{"compound": "orthorhombic YBa2Cu3O7", "system": "neutral Va_Ba center, 26-atom simulation cell", "method": "PBE", "remark": "doubtful", "electronic DOS in a window of about ±0.4 eV centered on the Fermi energy [states/eV per atom]": 0.526}
{"compound": "GeSb2Se2Te2", "system": "neutral Ge-on-Se antisite (next to 3 Sb) in a sheet, 28-atom cell", "method": "PBE", "calculated largest spacing between adjacent energy levels near the Fermi level [eV]": 0.569, "calculated energy of the lowest unoccupied state relative to the highest occupied state [eV]": 0.000}
{"compound": "ordered W0.5Mo0.5GeSi", "space_group": "Amm2, #38", "method": "r2SCAN", "ΔHf [eV/atom]": -0.2}
{"compound": "aurostibite (gold diantimonide)", "system": "Bi_Sb center, site fraction 1/16", "method": "PBE", "electronic DOS in a window of about ±0.4 eV centered on the Fermi energy [states/eV per atom]": 0.431}
{"compound": "InGa2SbBi2", "space_group": "P3m1, #156", "system": "Si_Ga center (next to 4 Bi), site fraction 1/8", "method": "PET-OMAD-S (machine-learned potential)", "energy of substitution [eV]": 0.7}
{"compound": "zinc-blende ZnS", "space_group": "F-43m, #216", "system": "Cl_S center, site fraction 1/16", "method": "PET-OMAD-S (machine-learned potential)", "energy of substitution [eV]": 0.8}
{"compound": "(110) PdNiGeSi surface", "space_group": "Pmm2, #25", "system": "7.0 Å thick layer", "method": "PBE", "vacuum work function [eV]": 4.6}
{"compound": "ThIrGa", "space_group": "P31m", "method": "PBEsol", "electronic DOS in a window of about ±0.4 eV centered on the Fermi energy [states/eV per atom]": 0.621}
{"compound": "In2NP", "space_group": "P3m1", "method": "PBE+D3", "remark": "doubtful: it includes the strain energy of another functional's geometry", "ΔHf [eV/atom]": 0.0}
{"compound": "NaBH8O7", "space_group": "P-1, #2", "system": "neutral Va_O center (site 5 of 7), pure-element reservoirs, 34-atom supercell", "method": "PBE+D3(BJ)", "defect formation enthalpy ΔHf [eV]": 3.6}
{"compound": "PdSe (palladium(II) selenide)", "space_group": "P-3m1, #164", "method": "optB88-vdW", "electronic DOS in a window of about ±0.4 eV centered on the Fermi energy [states/eV per atom]": 0.545}
{"compound": "ScIn2GaO6", "space_group": "R3", "system": "Al substituting for Ga, 1 in 4", "method": "PBEsol", "length of lattice vector a [Å]": 5.321, "unit cell dimension c [Å]": 14.19, "average distance from the dopant site to its 6 nearest neighbors [Å]": 1.960, "ΔV_atom/V_atom [%]": -0.792}
{"compound": "ordered InP0.4As0.6", "space_group": "Imm2, #44", "system": "neutral In_i center, 30-atom simulation cell", "method": "PBE", "maximum change in position of a host atom [Å]": 0.347}
{"compound": "WGeSi", "space_group": "Cmcm, #63", "system": "Sn_Si center, site fraction 1/12", "method": "vdW-DF-cx", "electronic DOS in a window of about ±0.4 eV centered on the Fermi energy [states/eV per atom]": 0.211}
{"compound": "(010) Ga3PAs2 surface", "space_group": "Imm2, #44", "system": "18.0 Å thick layer", "method": "PBE+D4", "ionization potential [eV]": 5.0}
{"compound": "akimotoite (MgSiO3)", "space_group": "R-3", "system": "(0001) surface, 13.7 Å film", "method": "TPSS", "ionization potential [eV]": 5.1}
{"compound": "EuAl4 intermetallic", "space_group": "I4/mmm, #139", "method": "PBEsol", "total magnetic moment per atom [μ_B/atom]": 1.4, "experiment": "saturation moment per atom 1.4 μB (tetragonal BaAl4-type, single crystal, 1.8 K, magnetisation isotherms up to 7 T)"}
{"compound": "CrMoCN", "space_group": "P-6m2", "system": "(11-20) surface, 5.5 Å film", "method": "PBEsol", "remark": "doubtful", "vacuum work function [eV]": 4.2}
{"compound": "Se2S7", "space_group": "P1, #1", "method": "PET-OMAD-S+D3(BJ) (machine-learned potential)", "cell volume per atom [Å3/atom]": 21}
{"compound": "Na2S (sodium sulphide)", "space_group": "Fm-3m, #225", "system": "(110) facet, 20.3 Å thick layer", "method": "PBEsol", "remark": "doubtful: it includes the strain energy of another functional's geometry", "E_surf [J/m^2]": 0.4}
{"compound": "ZrTiS4", "space_group": "P-3m1", "system": "Nb substituting for Zr, 1 in 4", "method": "optB88-vdW", "calculated energy of the lowest unoccupied state relative to the highest occupied state [eV]": 0.000}
{"compound": "SnMoS2Se2", "space_group": "Cm, #8", "system": "atomically thin sheet, 1 monolayer", "method": "LDA", "vacuum work function [eV]": 5.7}
{"compound": "ordered Cd0.75Hg0.25Se0.75S0.25", "space_group": "Pm, #6", "method": "HSE06", "calculated band gap Eg [eV]": 0.8}
{"compound": "CuGaI4", "space_group": "C2/m", "method": "PBE+D3(BJ)", "ΔHf [eV/atom]": -0.5}
{"compound": "manganese copper arsenide Mn3CuAs2", "space_group": "P4mm, #99", "system": "P_As center (next to 4 Cu and 5 Mn), doped with 25% phosphorus", "method": "PBEsol", "electronic DOS in a window of about ±0.4 eV centered on the Fermi energy [states/eV per atom]": 0.618, "electron spin polarization in an energy window around EF [%]": -31.67, "cell spin magnetic moment [Bohr magnetons]": 13.03, "maximum local spin moment [Bohr magnetons]": 3.110}
{"compound": "Mo2S3Se", "space_group": "P21/m", "system": "sheet, 1 layer", "method": "rev-vdW-DF2", "remark": "doubtful", "conduction band minimum below the vacuum level [eV]": 4.1}
{"compound": "delta-gallium selenide", "system": "atomically thin sheet, 1 monolayer", "method": "PBE+D4", "ionization potential [eV]": 5.9, "experiment": "GaSe (P-6m2): ionisation energy 5.4 eV (ultraviolet photoemission in ultrahigh vacuum)"}
{"compound": "gallium aluminum arsenide Ga2AlAs3", "space_group": "I-4m2, #119", "system": "(100) facet, 10.2 Å thick layer", "method": "PBE", "E_surf [J/m^2]": 0.6}
{"compound": "gray tin (tin)", "method": "GFN1-xTB (tight binding)", "arithmetic mean of the Voigt and Reuss shear moduli [GPa]": 16.85, "E_Hill [GPa]": 46.13, "elastic stiffness constant C11 [GPa]": 74.50, "elastic stiffness constant C12 [GPa]": 50.95, "elastic stiffness constant C44 [GPa]": 21.41, "Poisson's ratio (Voigt–Reuss–Hill average)": 0.369, "experiment": "C11 69 GPa (inelastic neutron scattering), C12 29.3 GPa (gray tin), C44 36.2 GPa (gray tin); Sn (I41/amd): shear modulus 18.4 GPa (cast), Poisson's ratio 0.34 (298 K); Sn (β, I41/amd): Young's modulus 50 GPa"}
{"compound": "ordered GeS0.25Se0.75", "system": "neutral Va_Ge center (next to 2 S and 3 Se) in a sheet, pure-element reservoirs, 32-atom supercell", "method": "r2SCAN", "remark": "doubtful: it includes the strain energy of another functional's geometry", "defect formation enthalpy ΔHf [eV]": 0.6}
{"compound": "CuP2 (copper diphosphide)", "space_group": "P2_1/c, #14", "system": "neutral Cu_i center, 24-atom simulation cell", "method": "PBE", "maximum change in position of a host atom [Å]": 0.804}
{"compound": "quartz (silica)", "space_group": "P3_221, #154", "system": "N_O center, site fraction 1/18", "method": "PBE", "energy of substitution [eV]": 5.2}